{"compound": "BaTe3 (barium tritelluride)", "space_group": "P-421m", "measured": "a = 7.915, c = 4.43 Å", "method": "PBEsol", "lattice parameter along the a axis [Å]": 7.920, "c [Å]": 4.254, "mass density [g/cc]": 6.475, "nearest-neighbor distance averaged over all atoms [Å]": 3.131}